{"formula": "In2Si2O7", "sg": "C2/m", "case": "(110) surface, 10.4 Å film", "xc": "PW91", "ionization energy [eV]": 7.26}
{"formula": "MgSr2H6", "sg": "P-3m1", "case": "(10-10) face, 14.1 Å film", "xc": "DFT-PBE", "ionization energy [eV]": 2.77}
{"formula": "AlIn2PAs2", "sg": "Cm", "xc": "MACE-MPA-0 (machine-learned potential)", "formation energy from the elements [eV atom⁻¹]": -0.33}
{"formula": "WGeSi", "sg": "I4mm", "case": "(100) face, 8.1 Å film", "xc": "r2SCAN+SOC", "work function Φ [eV]": 4.97}
{"formula": "chalcopyrite ZnSnP2", "sg": "I-42d", "case": "(110) surface, 6.0 Å film", "xc": "HSE06@PBE", "computed energy band gap [eV]": 0.67, "lab value": "ZnSnP2 (chalcopyrite, I-42d): band gap 1.45 eV (300 K, direct, undoped)"}
{"formula": "cotunnite (PbCl2)", "sg": "Pnma", "case": "Sb substituting for Pb, 25% Sb", "xc": "DFT-PBE", "remark": "doubtful", "cell spin magnetic moment [Bohr magnetons]": 0.200, "largest on-site spin moment [Bohr magnetons]": 0.062}
{"formula": "ZnK4P2", "sg": "R-3m", "case": "under +1% of biaxial strain in the (0001) plane", "xc": "DFT-PBEsol", "lattice parameter along the a axis [Å]": 5.633, "length of lattice vector c [Å]": 25.83, "lab value": "unstrained ZnK4P2 (R-3m): a = 5.664, c = 26.101 Å (diffraction)"}
{"formula": "NaBi", "case": "(110) film, about 14 Å thick ({100} on the underlying cubic axes), with Cd for the outermost Na", "xc": "DFT-PBEsol", "mean nearest-neighbor separation [Å]": 3.326, "out-of-plane distance between the outermost atoms [Å]": 12.05, "distance from a substituent to the closest unsubstituted atom of the slab [Å]": 3.369}